Simulation summary

- TiTa2Nb6 [P-31m], on the lattice of TiTa2Mo6: PBEsol density of states within about 0.2 eV of the Fermi energy 1.255 states/eV per atom
- Ta2Sn3Se10 [P-3m1]: LDA (remark: doubtful: it includes the strain energy of another functional's geometry) formation enthalpy -0.5 eV per atom
- SnMo2Se4Te2 [Cm]: HSE06 calculated Eg 0.0 eV
- Ba2NbO6Tl [R-3, no. 148]: r²SCANh calculated lowest direct bandgap 3.739 eV
- Mg2PN3 [Cmc21], +0.75% uniaxial strain along [001]: RS-DDH calculated Eg 5.7 eV; vs expt.: unstrained Mg2PN3 (Cmc21): band gap = 5.0 eV (powder, diffuse reflectance)
- Se5Tl2 [C2/m, no. 12]: OFR2 electron band mass 0.17 mₑ
- Cs4K2SbP [P-6m2], +2% uniaxial strain along [0001]: SCAN calculated Eg 0.4 eV
- Be3PbS3Se [Pmm2, no. 25]: r2SCAN average volume per atom 19 A^3/atom
- Cr4TaTi [F-43m, no. 216]: SOGGA formation enthalpy -0.1 eV per atom
- In4C3 [R-3m], +3% uniaxial strain along [11-20]: r2SCAN unit-cell parameter c 29.16 Å, density 6.830 g/cm^3, mean nearest-neighbour (NN) spacing 2.237 Å, shortest C–neighbor distance in the first coordination shell 2.204 Å, distance from C to its farthest first-shell neighbor 2.496 Å, mean transverse normal strain -0.871 %
- Ag2Mn2NiO6 [R3, no. 146]: HSE06 calculated Eg 2.9 eV
- RuSiZr [Pnma, no. 62]: LDA average volume per atom 16 A^3/atom; vs expt.: RuSiZr (P-62m): volume = 15.78 Å³/atom (diffraction)